Formula	Space group	System	Method	Remark	Result	expt.
Al₂CrNb₃C₂	P3m1, trigonal	-	HSE12s	-	near-Fermi-level density of states (DOS, window half-width ≈ 0.2 eV) 0.296 states/eV per atom	-
C2H6Zn	P21/c	-	HSE06+D3	-	V/N 9.9 A^3/atom	volume = 10.61 Å³/atom (150 K, diffraction)
TaZr4W5	P4/mmm	-	DFT-PBEsol	without LO-TO splitting	highest optical phonon frequency at Γ 211 cm-1	-
Ag₃Ni₄	I4/mmm, tetragonal	-	EAM (force field)	-	second-order elastic constant C44 61.42 GPa; polycrystalline Poisson's ratio ν (Hill average) 0.359; longitudinal wave speed cL in a polycrystal 4.116 km/s; polycrystalline transverse sound velocity 1.930 km/s; elastic Debye temperature θD 268.2 K	-
Cd₂Ag₃AsO₆	C2/m, monoclinic	-	DFT-r2SCAN	-	bulk modulus 120 GPa	-
SbPTe	P4/nmm	-	rVV10	doubtful	near-Fermi-level density of states (DOS, window half-width ≈ 0.2 eV) 0.609 states/eV per atom	-
GaWNbC	Pm, monoclinic	-	PET-MAD-S 1.6 (machine-learned potential)	-	heat of formation -0.30 eV/atom	-
CuAu	Pm3̄m, cubic	+2.4% biaxial strain in the (001) plane	HSEsol	-	near-Fermi-level density of states (DOS, window half-width ≈ 0.2 eV) 0.236 states/eV per atom; avg. Fermi velocity vF 15.12 10⁵ m/s	-
BAlN₂	Pca2₁, orthorhombic	-	DFT-r2SCAN	-	electron band mass 0.69 m0	-
Ag5PO4F2	Amm2	-1.5% uniaxial strain along [100]	DFT-r2SCAN	-	V/N 13.8 A^3/atom	-
Nb₄NaK₃O₁₂	Im3̄m, cubic	-3.6% biaxial strain in the (111) plane	GLLB-SC	doubtful	hole effective mass (harmonic mean over directions) 1.489 m0	-
Mo₅Ge₃	I4/mcm, tetragonal	-	DFT-HSE06	-	near-Fermi-level density of states (DOS, window half-width ≈ 0.4 eV) 0.496 states/eV per atom	-
Sc6NiPt3Cu6	P-6	at 1.5 GPa	DFT-PBEsol	-	near-Fermi-level density of states (DOS, window half-width ≈ 0.4 eV) 0.694 states/eV per atom	-
A15 PtCr₃	-	at 2.5 GPa	DFT-r2SCAN	-	V/N 12.3 A^3/atom	PtCr3 (Pm-3n) at ambient pressure: volume = 13.03 Å³/atom (diffraction)
Ag₇Pt	Fm3̄m, cubic	-	MACE-MPA-0 (machine-learned potential)	-	heat of formation -0.01 eV/atom	-
InAuNi₂	P4/mmm, tetragonal	-	DFT-PBEsol	-	near-Fermi-level density of states (DOS, window half-width ≈ 0.2 eV) 0.323 states/eV per atom; avg. Fermi velocity vF 3.855 10⁵ m/s; G_VRH 67.36 GPa; Young's modulus E in the Hill approximation 178.7 GPa; second-order elastic constant C11 252.3 GPa; second-order elastic constant C12 119.8 GPa	-
ZnN₆	C2, monoclinic	-	AM05	-	electron band mass 1.81 m0	-
C18H12N2Se2	C2	-	HSE06+D3(BJ)	doubtful	electron band mass 3.33 m0	-
Ti2NiPt	Pmm2	at 2 GPa	HSE03+SOC	-	near-Fermi-level density of states (DOS, window half-width ≈ 0.2 eV) 0.739 states/eV per atom; avg. Fermi velocity vF 3.208 10⁵ m/s	-
Zn₇MgS₇Se	P3m1, trigonal	-	DFT-HSE06	-	strong-absorption onset (α = 10 μm⁻¹) 4.506 eV; R at 589 nm 16.23 %; index of refraction at 589 nm 2.350; extinction coefficient κ (λ = 589 nm) 0.000; index of refraction at 193 nm 3.162; extinction coefficient κ (λ = 193 nm) 1.074	-
TiZrSr₂O₆	P4/mmm, tetragonal	-	TM	-	strong-absorption onset (α = 10 μm⁻¹) 3.227 eV; R at 589 nm 17.88 %; index of refraction at 589 nm 2.465; extinction coefficient κ (λ = 589 nm) 0.001; index of refraction at 193 nm 2.363; extinction coefficient κ (λ = 193 nm) 1.236	-
Ni5Cu	P-6m2	-	SevenNet-0 (machine-learned potential)	-	second-order elastic constant C44 55.71 GPa; polycrystalline Poisson's ratio ν (Hill average) 0.339; longitudinal wave speed cL in a polycrystal 5.584 km/s; polycrystalline transverse sound velocity 2.758 km/s; elastic Debye temperature θD 415.4 K	-
KLi3S2	R-3m	-	DFT-r2SCAN	doubtful	average nearest-neighbor distance ⟨dNN⟩ 2.514 Å	-
MoSr₃O₆	C2/m, monoclinic	at 20 GPa	mBJ	-	strong-absorption onset (α = 10 μm⁻¹) 3.944 eV; R at 589 nm 13.42 %; index of refraction at 589 nm 2.156; extinction coefficient κ (λ = 589 nm) 0.000; index of refraction at 193 nm 1.058; extinction coefficient κ (λ = 193 nm) 0.174	-
Co₄Ni	I4/mmm, tetragonal	-	DFT-r2SCAN	-	heat of formation -0.02 eV/atom	-
Zn₂CuAu	Pmmn, orthorhombic	-1.6% biaxial strain in the (001) plane	DFT-PBEsol	without LO-TO splitting	highest optical phonon frequency at Γ 216 cm-1	-
ZrSeTe	I2₁2₁2₁, orthorhombic	-	B1WC	-	calculated minimum direct energy gap 2.268 eV; optical transition energy (median) 4.604 eV	-
Al₂Cu₄NiTi	Pmmm, orthorhombic	-	DFT-r2SCAN	-	heat of formation -0.16 eV/atom	-
NiPtCo₂	Amm2, orthorhombic	-4.5% biaxial strain in the (100) plane	DFT (LDA)	-	magnetic moment per atom 1.09 μ_B/atom	-
VBiO₃	R3c, rhombohedral	on the lattice of BiNiO3	LAK	-	magnetic moment per atom 0.40 μ_B/atom	-
Y₆Si₂PTe₃	C2/m, monoclinic	+3% biaxial strain in the (001) plane	PET-OMat-S (machine-learned potential)	-	strain energy 16.16 meV per atom; half-trace of the in-plane stress tensor (compression negative) 3.095 GPa	-
cubic BAs	-	-	DFT-r2SCAN	-	crystal density 5.192 g/cc; average nearest-neighbor distance ⟨dNN⟩ 2.073 Å; unit cell dimension a 4.787 Å; mean distance between the arsenic site and the 4 closest atoms 2.073 Å	density = 5.22 g/cm³ (zincblende, 300 K), a = 4.777 Å (cubic, 298 K)